Task: estimate the PBE0 result for KLaHfTiO6 (F-43m).
Answer: theoretical minimum vertical band gap 4.638 eV

Q: What does optB88-vdW give for rhombohedral Ba$_2$BiTaO$_6$ (+2% strain applied along the [0001] axis)?
A: The theoretical minimum vertical band gap is 2.730 eV.
In the lab, Ba2BiTaO6 (R-3) shows a band gap of 3.2 eV (film, 40 nm, optical absorption).